{"compound": "zinc oxide", "system": "sheet", "method": "HSE06@PBE", "E_vac − E_VBM [eV]": 6.01}
{"compound": "CuAl3", "space_group": "Pm-3m", "method": "MACE-MPA-0 (machine-learned potential)", "lowest optical phonon frequency at Γ (imaginary shown as negative) [cm⁻¹]": 101.2}
{"compound": "orthorhombic perovskite sodium tantalate", "space_group": "Pnma", "experimental value": "volume 12.54 Å³/atom (diffraction)", "method": "PET-MAD-S 1.6 (machine-learned potential)", "mean atomic volume [Å³/atom]": 11.7}
{"compound": "GaAl2PAs2", "space_group": "P3m1", "system": "+1% uniaxial strain along [0001], other dimensions held", "method": "DFT-PBEsol", "calculated smallest direct gap [eV]": 1.264}
{"compound": "Ga2In4SSe5", "system": "sheet, +0.75% equibiaxial in-plane strain", "method": "DFT-PBEsol", "average electron effective mass [m_e]": 0.18}
{"compound": "hexagonal Ga2ISb", "space_group": "P-6m2", "method": "DFT (LDA)", "ΔEf [eV per atom]": -0.10}
{"compound": "rhombohedral BrK4P", "space_group": "R-3m", "method": "DFT-PBEsol", "polycrystalline shear modulus in the Voigt-Reuss-Hill approximation [GPa]": 6.13, "isotropic Young's modulus in the Voigt–Reuss–Hill (VRH) scheme [GPa]": 15.45, "elastic stiffness coefficient c11 [GPa]": 23.06, "elastic stiffness coefficient c12 [GPa]": 8.49, "elastic stiffness coefficient c13 [GPa]": 6.36, "elastic stiffness coefficient c33 [GPa]": 13.12}
{"compound": "Nb3V2N5", "space_group": "Amm2", "system": "+1% biaxial strain in the (100) plane", "method": "DFT-PBEsol", "largest Nb–ligand distance in the first coordination shell [Å]": 2.196, "out-of-plane strain ε⊥ for the (100) orientation [%]": -0.319}
{"compound": "MgO", "space_group": "Fm-3m", "system": "-2.4% biaxial strain in the (001) plane", "experimental value": "unstrained MgO (Fm-3m): band gap 7.77 eV (reflectance)", "method": "GW (G0W0@LDA)", "calculated energy gap [eV]": 7.50}
{"compound": "antiperovskite CCo3Zn", "method": "DFT-PBE", "density of states within about 0.2 eV of the Fermi energy [states/eV per atom]": 0.735, "spin polarisation near the Fermi level [%]": -58.37, "largest atomic spin magnetic moment [Bohr magnetons]": 0.397, "ħω_p (directional average) [eV]": 2.932, "directionally averaged resistivity–mean free path product [10⁻¹⁶ Ω m²]": 14.10}
{"compound": "orthorhombic AsIn3Sb2", "space_group": "Imm2", "system": "uniaxial strain ∥ [100]: -1.5%", "method": "DFT-PBEsol", "mean atomic volume [Å³/atom]": 32.2}
{"compound": "Sn2SeTe", "space_group": "R-3m", "system": "at 3 GPa", "method": "DFT (LDA)", "remark": "doubtful: the gap is so narrow that the bands may be crossed or inverted", "calculated smallest direct gap [eV]": 0.024}
{"compound": "rhombohedral Fe3Na3O8Pd", "space_group": "R-3m", "method": "DFT-PBE", "remark": "not the ground state; doubtful: the cells may be in different spin or electronic states, so their differences needn't come from the stated change", "mean atomic volume [Å³/atom]": 11.8}
{"compound": "rhombohedral CoFe3Li4O8", "space_group": "R-3m", "system": "uniaxial strain ∥ [0001]: +0.5%", "method": "PET-OMat-S (machine-learned potential)", "mean atomic volume [Å³/atom]": 9.1}
{"compound": "trigonal HgSe2Zn", "space_group": "P3m1", "system": "in the unit cell of HgZnS2", "method": "DFT-PBEsol", "remark": "without LO-TO splitting", "maximum zone-center phonon frequency (no LO-TO splitting) [cm⁻¹]": 264}
{"compound": "hexagonal C2SiSn", "space_group": "P63mc", "method": "DFT (r2SCAN)", "remark": "doubtful: it includes the strain energy of another functional's geometry", "ΔEf [eV per atom]": 0.34}
{"compound": "Ge3Sn", "space_group": "P-4m2", "method": "PET-OMAD-S (machine-learned potential)", "compression modulus [GPa]": 55}
{"compound": "rhombohedral AsBrCdZn", "space_group": "R3m", "method": "PBE+D3(BJ)", "remark": "without LO-TO splitting", "maximum zone-center phonon frequency (no LO-TO splitting) [cm⁻¹]": 249}
{"compound": "monoclinic Li3Os4Si3", "space_group": "C2/m", "method": "PET-MAD-S 1.6 (machine-learned potential)", "ΔEf [eV per atom]": -0.12}
{"compound": "orthorhombic Hf3N4Zr", "space_group": "Cmmm", "system": "uniaxial strain ∥ [001]: +1%", "method": "DFT-PBE", "density of states within about 0.2 eV of the Fermi energy [states/eV per atom]": 0.323, "strain energy per atom [meV/atom]": 1.310, "uniaxial stress σ (positive in tension) [GPa]": 3.423}
{"compound": "tetragonal PtTaZnZr", "space_group": "P4mm", "method": "DFT (r2SCAN)", "mean atomic volume [Å³/atom]": 17.4}
{"compound": "hexagonal tungsten disilicide", "experimental value": "WSi2 (I4/mmm): Poisson's ratio 0.14, Debye temperature 625 K (single crystal, from elastic constants, from pulse-echo elastic constants at room temperature)", "method": "CHGNet 0.3.0 (machine-learned potential)", "elastic stiffness coefficient c44 [GPa]": 6.52, "νH": 0.432, "longitudinal wave speed cL in a polycrystal [km s⁻¹]": 4.008, "shear sound speed (polycrystalline) [km s⁻¹]": 1.390, "θD from the mean sound velocity [K]": 197.0}
{"compound": "trigonal CdF6NaNi", "space_group": "P-31c", "method": "DFT (r2SCAN)", "largest atomic spin magnetic moment [Bohr magnetons]": 2.210}
{"compound": "defect chalcopyrite cadmium gallium telluride", "method": "DFT-PBE", "remark": "doubtful", "static εr": 13.2}
{"compound": "cubic Ga2LiPt", "space_group": "Fm-3m", "method": "DFT-PBE", "lowest optical phonon frequency at Γ (imaginary shown as negative) [cm⁻¹]": 125.8}
{"compound": "ZrTiSiGe", "space_group": "Pmm2", "method": "DFT (r2SCAN)", "ΔEf [eV per atom]": -0.52}
{"compound": "tetragonal C4MgOs2V", "space_group": "P4mm", "method": "PET-OMAD-S (machine-learned potential)", "remark": "without LO-TO splitting", "maximum zone-center phonon frequency (no LO-TO splitting) [cm⁻¹]": 1247}
{"compound": "Se4TiZr", "system": "sheet", "method": "DFT-PBEsol", "vacuum work function [eV]": 5.37}
{"compound": "trigonal AsBiK2S6Sn", "space_group": "P3", "method": "DFT (LDA)", "direction-averaged hole mass mh (harmonic mean) [m_e]": 0.808}
{"compound": "orthorhombic N2OTi2", "space_group": "Cmc21", "system": "(100) biaxial strain, ε = -3%", "method": "DFT-PBEsol", "remark": "doubtful", "direction-averaged hole mass mh (harmonic mean) [m_e]": 2.131}
{"compound": "germanium selenide", "system": "sheet, +3% equibiaxial in-plane strain", "method": "DFT-PBE", "E_vac − E_VBM [eV]": 4.92}
{"compound": "AgInTe2", "space_group": "R3m", "system": "+0.8% biaxial strain in the (11-20) plane", "experimental value": "unstrained AgInTe2 (I-42d): band gap 0.96 eV", "method": "vdW-DF-cx", "calculated energy gap [eV]": 0.00}